Computed values

CsRbS (space group P4/nmm) was studied in r²SCAN+rVV10, where its heat of formation equals -1.24 eV/atom.

Within r²SCAN+rVV10, SrTh3As4 (space group Pmmm) is found to have a volume per atom of 27.7 Å3/atom.

AgInSnS4 (121) (space group Imma, #74) was studied in r²SCAN+rVV10, where its surface energy σ equals 0.59 J m-2.

Zr6Rh7Ga16 (space group Fm-3m, #225) was studied in DFT-r2SCAN, where its net magnetization equals 0.00 μ_B/atom.

AgBO2 (010) (space group Cc, #9) was studied in DFT-r2SCAN, where its surface energy σ equals 0.55 J m-2.

Within DFT-r2SCAN, Ba7MgTa32O88 (space group P312, #149) is found to have a heat of formation of -3.17 eV/atom.

Within a hybrid's calculation of manganese's light (HSE06 ΔSCF on r²SCAN+U's structure, scaled to measurement), Mg4Al6O13 (space group I-43m) is found to have an E_em(Mn²⁺) of 2.401 eV.

β-Sr2SiO4 was studied in r²SCAN+rVV10, where its volume per atom equals 13.8 Å3/atom.